Simulation summary

Calculations on MoSn₃O₈ [Immm] with PET-OMat-S (machine-learned potential) yield a bulk modulus of 185 GPa.

Calculations on SnNiAuIn [P3m1] with GGA-PBEsol yield a unit cell dimension a of 4.127 Å, a c-axis lattice parameter of 5.207 Å, a ρ_calc of 10.57 g/cm3, a mean nearest-neighbour (NN) spacing of 2.612 Å and a shortest nearest-neighbor distance of 2.596 Å.

With GGA-PBEsol, we obtain for a sheet of Sn3PbO4 a mean nearest-neighbour (NN) spacing of 2.221 Å, a geometric thickness (center to center of the outermost atoms) of 2.441 Å, a unit cell dimension a of 5.406 Å, an average distance d_avg from Pb to the 4 nearest atoms of 2.327 Å and an average distance d_avg from Sn to the 4 nearest atoms of 2.221 Å.

Measurements on the (10-10) surface of GaN (P63mc) find an electron affinity of 4.06 eV ((10-10) face, scanning tunnelling spectroscopy in vacuum). Calculations on the (101̄0) face of GaN (gallium nitride) (8.3 Å film) with r2SCAN+rVV10 yield an E_vac − E_CBM of 3.96 eV.

Calculations on the (112̄0) face of ordered AgCl₀.₅Br₀.₅ [R3̄m] (4.1 Å film) with GGA-PBE yield an IP of 6.55 eV.

With vdW-DF2, we obtain for the (110) face of thortveitite-type indium germanate (10.5 Å film) an E_vac − E_CBM of 6.14 eV.

Calculations on the (001) face of NiLaSi₂ [Cmcm] (4.1 Å film) with LDA yield a density of electronic states g(E) within roughly 0.2 eV on either side of the Fermi level of 0.851 states/eV per atom.

With PET-OMat-S (machine-learned potential), we obtain for the (112̄0) face of PtCo [R3̄m] (6.6 Å film) a surface energy σ of 2.18 J/m^2.

With r²SCAN, we obtain for neutral hydrogen at an interstitial site in AlN (aluminum nitride) (48-atom cell) a total magnetization of the cell of 1 Bohr magnetons and a highest spin magnetic moment among all atomic sites of 0.464 Bohr magnetons.

Calculations on a 2D sheet of BiSnSbTe₄ [R3m] (1 layer) with HSE06 (remark: doubtful) yield an E_vac − E_CBM of 4.31 eV.

Calculations on Pt3CuAl4 [R3] with PET-OMAD-S (machine-learned potential) yield a ΔHf of -0.86 eV/atom.

With GGA-PBE, we obtain for a tungsten-for-titanium substitution in Re₂TaTi [Fm3̄m] (1 in 8) an energy of substitution of 0.54 eV.